DFT results

crystal, space group, system, experimental value, theory, remark, calculated min. direct gap [eV]
Cs2SnAs2, No. 72, -, -, HSE06@PBE, -, 1.790
GeSi5N8, I-4, +1% biaxial strain in the (001) plane, -, GLLB-SC, -, 5.827
Si2CN4, No. 41, +1.2% biaxial strain in the (001) plane, -, GGA-PBE, -, 4.403
ordered Zr0.5Ti0.5Se2, No. 115, at 1 GPa, -, GGA-PBE, doubtful: the gap is so narrow that the bands may be crossed or inverted, 0.122
ordered Ta0.5Nb0.5N, No. 44, -, -, GGA-PBEsol, -, 0.636
ordered GaP0.6As0.4, No. 160, -, "GaP0.6As0.4 (alloy, F-43m): smallest direct gap = 2.16 eV (polycrystal, 1e+17 carriers per cm³, 300 K, electroreflectance)", GW (G0W0 from PBE), -, 1.684
ordered Mg0.5Zn0.5O, No. 166, -1% uniaxial strain along [0001], "Mg0.5Zn0.5O (alloy, P63mc): band gap = 4.5 eV (film)", GW (G0W0 from PBE), -, 5.021
ordered Si0.5Ge2.5N4, No. 6, -, -, PBE+D3, -, 2.659
Hf2Sn2Se3S5, No. 8, +1.5% shear strain between [010] and [100], -, TASK, -, 0.206
InGaO3, No. 161, -1.5% biaxial strain in the (0001) plane, "unstrained InGaO3 (β-Ga2O3 type, C2/m): band gap = 3.3 eV (approximate)", HSE06@PBE, -, 3.477
B3 AlP, -, -, smallest direct gap = 3.55 eV (300 K), PBE0, -, 4.688
paraguanajuatite (Bi2Se3), -, "+3% biaxial strain in the (0001) plane, other dimensions held", "unstrained Bi2Se3 (trigonal layered, R-3m): band gap = 0.2 eV (optical measurement)", PBE0, -, 1.086
In4Ga4SSe7, No. 156, -, -, revPBE+D3(BJ), -, 0.640
RbPbI2Br, No. 47, at 2 GPa, -, LDA, -, 1.896
3R-MoS2, No. 160, -, -, GW (G0W0 from PBE), -, 2.305
Sb4S3Se3, Pmc21, -, "Sb4S3Se3 (alloy, Pnma): band gap = 1.33 eV (nanostructure, optical absorption)", HSE06@PBE, "doubtful: the step to a band edge, which was taken from another method's bands, may not hold here", 1.412